Calculated properties

At the PBE0@PBE level, tetragonal HfSnTe₄ [I-4, no. 82] shows a calculated energy band gap of 1.54 eV.

At the TPSS level, 21R-carborundum shows a calculated energy band gap of 1.82 eV. In the lab, SiC (R3m) shows a band gap of 2.86 eV (21R, exciton energy gap, at 4.2 or 6 K).

At the GGA-PBEsol level, orthorhombic CoPdNi₂ [Pmm2, no. 25] (under biaxial strain of +1.2% in the (010) plane) shows a calculated energy band gap of 0.00 eV.

At the r2SCAN+D3(BJ) level, trigonal In₃Sb₂As [P3m1, no. 156] shows a calculated energy band gap of 0.00 eV.

According to HSE06+D3(BJ)-ATM, tetragonal strontium titanium oxide has a calculated energy band gap of 3.47 eV. When SrTiO3 (I4/mcm) is measured, the band gap is 3.25 eV (perovskite, single crystal, 8 K, time-gated photoluminescence).

At the r2SCAN+rVV10 level, hexagonal TaWS₂Se₂ [P-6m2, no. 187] (under 2 GPa pressure) shows a calculated energy band gap of 0.00 eV.

At the WC level, cubic rubidium sulphide (under 3 GPa pressure) shows a calculated energy band gap of 2.23 eV.

According to GW (G0W0@PBEsol), TiSiO4 [Cmmm] has a calculated energy band gap of 2.89 eV.

At the GLLB-SC level, monoclinic ordered GeS₀.₅Se₀.₅ [P2₁/m, no. 11] shows a calculated energy band gap of 1.67 eV. Measurements on GeS0.5Se0.5 (alloy, Pnma) find a band gap of 1.38 eV (polarised absorption and photoreflectance).

At the GW (G0W0@PBE) level, cubic ordered Al₀.₇₅In₀.₂₅P [P-43m, no. 215] ((001)-plane biaxial strain: +1%, cell clamped out of plane) shows a calculated energy band gap of 2.25 eV.

According to GGA-PBEsol, monoclinic ScInO₃ [Cm, no. 8] has a calculated energy band gap of 2.18 eV.

At the GGA-PBEsol level, trigonal InScAlN₃ [P3m1, no. 156] shows a calculated energy band gap of 1.03 eV.

According to HSE, CuBO2 [P21/c] has a calculated energy band gap of 3.14 eV.

At the non-SCC DFTB+LJ (tight binding) level, an atomically thin sheet of molybdenum(IV) sulfide (-1.2% equibiaxial in-plane strain) shows a calculated energy band gap of 1.56 eV.

At the GFN1-xTB (tight binding) level, alpha-Si3N4 [P31c] (+2.4% uniaxial strain along [0001], other dimensions held) shows a calculated energy band gap of 4.81 eV. As measured, unstrained Si3N4 (P31c) has an optical gap of 5.6 eV (powder, diffuse reflectance edge).

According to PBE+D3(BJ), beta-disodium disulfide [P6₃/mmc, no. 194] (under biaxial strain of +1% in the (0001) plane) has a calculated energy band gap of 1.31 eV.